Computed values

Task: estimate the PET-OMAD-S (machine-learned potential) result for Cu3 Ti5 [Im$\bar{3}$m].
Answer: cell volume per atom 14.5 Å³ per atom

Q: What does DFT-LDA give for Au2 In1 Sn3 [P$\bar{4}$m2]?
A: The cell volume per atom is 24.0 Å³ per atom.

Task: estimate the PET-MAD-S 1.6 (machine-learned potential) result for ordered Sn$_{0.5}$Ge$_{0.5}$C$_{3}$ [P3m1].
Answer: cell volume per atom 9.7 Å³ per atom

Task: estimate the DFT (PBEsol) result for MAX-phase niobium gallium carbide.
Answer: cell volume per atom 14.2 Å³ per atom

Task: estimate the HSE06 hybrid DFT result for Ba2 Cu1 Ge6 Pd1 [Amm2].
Answer: cell volume per atom 21.5 Å³ per atom

Task: estimate the TM result for Nb2Ni [I4/mcm].
Answer: cell volume per atom 15.4 Å³ per atom

Task: estimate the PET-OMat-S+D3(BJ) (machine-learned potential) result for ordered SnSe$_{1.5}$S$_{0.5}$ [C2] (remark: doubtful: it relaxed to a cell whose proportions differ from the given one's by over 8%).
Answer: cell volume per atom 28.8 Å³ per atom

Q: What does DFT (PBEsol) give for Cu2 Pd1 Ti3 [P4/mmm]?
A: The cell volume per atom is 14.2 Å³ per atom.

Q: What does DFT (PBEsol) give for C1 Lu4 S3 [I4/mmm]?
A: The cell volume per atom is 17.8 Å³ per atom.

Q: What does HSE06 hybrid DFT give for Sb1 Zr2 [P4/nmm]?
A: The cell volume per atom is 22.3 Å³ per atom.

Task: estimate the HSE06 hybrid DFT result for Ta2SiGe3 [P3m1].
Answer: cell volume per atom 23.1 Å³ per atom

Q: What does EAM (force field) give for Cu1 Ni2 Ta4 [Cmmm]?
A: The cell volume per atom is 14.9 Å³ per atom.

Task: estimate the r2SCAN meta-GGA result for Ag1 Co2 Zr2 [Immm] ((001) biaxial strain, ε = -1.5%).
Answer: cell volume per atom 16.3 Å³ per atom

Q: What does DFT (PBEsol) give for InAl3Ga3P4Sb3 [Cm]?
A: The cell volume per atom is 24.2 Å³ per atom.

Q: What does MACE-MPA-0 (machine-learned potential) give for Zr2TaAuN [P4/mmm]?
A: The cell volume per atom is 16.7 Å³ per atom.

Task: estimate the BLYP result for NaHf2N3 [P-3m1] (-0.5% biaxial strain in the (0001) plane).
Answer: cell volume per atom 13.0 Å³ per atom

Task: estimate the MS0 result for Au1 In1 Zr1 [P6$_{3}$/mmc].
Answer: cell volume per atom 20.1 Å³ per atom

Task: estimate the GFN1-xTB (tight binding) result for ZB gallium(III) arsenide.
Answer: cell volume per atom 24.1 Å³ per atom
When GaAs (F-43m) is measured, the volume is 22.59 Å³/atom (diffraction).

Q: What does DFT (PBEsol) give for CsMg4As3 [P4/mmm]?
A: The cell volume per atom is 26.4 Å³ per atom.

Task: estimate the DFT (PBEsol) result for Hf1 In3 Sc2 [P4/mmm].
Answer: cell volume per atom 21.2 Å³ per atom

Q: What does optB88-vdW give for Cd2 Mg1 Se1 Te2 [Imm2]?
A: The cell volume per atom is 32.8 Å³ per atom.

Q: What does HSE06 hybrid DFT give for Hg4Zn2S3Se3 [P3m1] (-2.25% biaxial strain in the (0001) plane)?
A: The cell volume per atom is 24.8 Å³ per atom.

Task: estimate the SG4 result for ZnSiAs2 [R3m] (-1% biaxial strain in the (11-20) plane).
Answer: cell volume per atom 21.3 Å³ per atom

Q: What does DFT (PBEsol) give for Mo1 Nb1 Ru4 [P$\bar{6}$m2]?
A: The cell volume per atom is 14.4 Å³ per atom.

Q: What does HISS give for Hg1 Pb6 Se3 Te4 [R3m]?
A: The cell volume per atom is 41.2 Å³ per atom.

Q: What does SevenNet-0 (machine-learned potential) give for C1 Cl1 O2 Si1 [C2/m]?
A: The cell volume per atom is 21.8 Å³ per atom.

Task: estimate the DFT-LDA result for ordered Mg$_{0.5}$Cd$_{0.5}$Pd [Fm$\bar{3}$m].
Answer: cell volume per atom 15.5 Å³ per atom

Q: What does SevenNet-0 (machine-learned potential) give for ordered Rb$_{0.5}$Cs$_{0.5}$IO$_{3}$ [Pm]?
A: The cell volume per atom is 20.9 Å³ per atom.

Task: estimate the PET-OMat-S (machine-learned potential) result for Ag1 Cr2 O8 Sc1 [I$\bar{4}$m2] (at 7.5 GPa).
Answer: cell volume per atom 12.0 Å³ per atom

Task: estimate the HSE06+D3 result for H2 N1 Na1 [P$\bar{4}$2$_{1}$m] ((001) biaxial strain, ε = -0.5%).
Answer: cell volume per atom 9.5 Å³ per atom
In the lab, unstrained H2 N1 Na1 (Fddd) shows a volume of 11.79 Å³/atom (diffraction).

Task: estimate the DFT (PBEsol) result for Co2 Ni1 P6 Si3 [C2].
Answer: cell volume per atom 16.3 Å³ per atom

Task: estimate the DFT (PBEsol) result for NaHS [P21/m].
Answer: cell volume per atom 16.6 Å³ per atom